First-principles data

KMgBiCl6 [P312] | r2SCAN+D3(BJ)-ATM | volume: 29.4 A^3/atom
Ti4Ni3PtGe4 [P-43m] | r²SCAN | polycrystalline P-wave velocity: 5.985 km s⁻¹ | S-wave velocity of the polycrystalline material: 3.325 km s⁻¹ | Debye temperature ΘD from the average sound velocity: 441.9 K
orthorhombic silicon [Cmcm] | GGA-PBEsol | volume: 14.8 A^3/atom; vs observed: Si (Fd-3m): volume = 20.02 Å³/atom (298 K, diffraction)
TaNb2Mo3 [P4/mmm] | GGA-PBEsol (remark: without LO-TO splitting) | top zone-centre optical mode: 256 cm^-1
monoclinic NbScS4 [P2/c] | GGA-PBEsol | bulk modulus B0: 75 GPa
tetragonal Cd4BeTe5 [I-4] | GGA-PBEsol | volume: 31.2 A^3/atom
orthorhombic Hf3ScN4 [Cmmm], keeping the ScTi3N4 lattice | r²SCAN | λep: 0.492 | electron MFP at 300 K: 10.23 nm
rhombohedral Sb4GaPAs4 [R3m], keeping the In4GaPAs4 lattice | GGA-PBEsol (remark: without LO-TO splitting) | top zone-centre optical mode: 199 cm^-1
tetragonal GaHg2AgTe4 [I-42m] | GGA-PBEsol (remark: doubtful) | Tr(κL)/3 at 300 K: 1.269 W/m·K | c-axis lattice thermal conductivity at 300 K: 1.082 W/m·K
monoclinic strontium dialuminate [C2/c], +2% [010] uniaxial strain, lateral dimensions fixed | GGA-PBEsol | static εr: 8.5
trigonal Mo4W3Nb2 [P-3m1], ε_biax = +1% in the (0001) plane | GGA-PBEsol (remark: without LO-TO splitting) | top zone-centre optical mode: 247 cm^-1
monoclinic LuY3B4 [Cm], ε_biax = +1.6% in the (001) plane | DFT-LDA | N(E) within ~0.2 eV of EF: 0.669 states/eV per atom
Pd2GaAl2 [C2/m] | HSE | volume: 16.0 A^3/atom
CoI3 [R-3], at 1.5 GPa | r2SCAN+rVV10 | theoretical band gap Eg: 0.88 eV
orthorhombic Ti2Ba3O7 [Fmm2], -0.75% [010] uniaxial strain | r²SCAN | volume: 14.4 A^3/atom
cubic AlNaRbCsH6 [F-43m], ε_biax = +0.5% in the (001) plane | SCAN | theoretical band gap Eg: 2.75 eV
MgAgAs-type PtTiGe, ε_biax = +3% in the (110) plane | PBEsol on HSE06 bands with spin–orbit coupling | μp at 300 K (isotropic average): 124.1 cm² V⁻¹ s⁻¹ | mean in-plane hole mobility at 300 K (plane of strain): 79.78 cm² V⁻¹ s⁻¹ | mobility of holes along the normal to the strained plane at T = 300 K: 212.8 cm² V⁻¹ s⁻¹
HfRhBi [F-43m] | DD-PBE0 | theoretical Eg (direct): 0.454 eV
monoclinic ordered As2Te2Se0.5S0.5 [P2/m] | MACE-MPA-0+D3(BJ) (machine-learned potential) (remark: without LO-TO splitting) | top zone-centre optical mode: 218 cm^-1
monoclinic SrSe3 [Pc] | GGA-PBEsol | formation energy per atom: -0.99 eV atom⁻¹
TiRu3 [Pm-3m], on the lattice of TiCo3 | rSCAN | N(E) within ~0.2 eV of EF: 0.781 states/eV per atom | average Fermi velocity: 6.112 10⁵ m/s
tetragonal PdNi7Si4 [I-42m] | r²SCAN | N(E) within ~0.4 eV of EF: 0.462 states/eV per atom | Voigt–Reuss–Hill shear modulus: 59.14 GPa | VRH Young's modulus: 160.2 GPa | elastic modulus C11: 278.8 GPa | elastic modulus C12: 108.4 GPa | elastic modulus C13: 164.8 GPa
orthorhombic AuIrTa [Imm2] | DFT-LDA (remark: doubtful: it includes the strain energy of another functional's geometry) | formation energy per atom: -0.36 eV atom⁻¹
tetragonal BeNaAs [P4/nmm] | GGA-PBEsol | elastic modulus C13: 22.96 GPa | elastic modulus C33: 70.58 GPa | elastic modulus C44: 30.66 GPa | polycrystalline Poisson's ratio ν (Hill average): 0.225 | polycrystalline P-wave velocity: 5.136 km s⁻¹ | S-wave velocity of the polycrystalline material: 3.058 km s⁻¹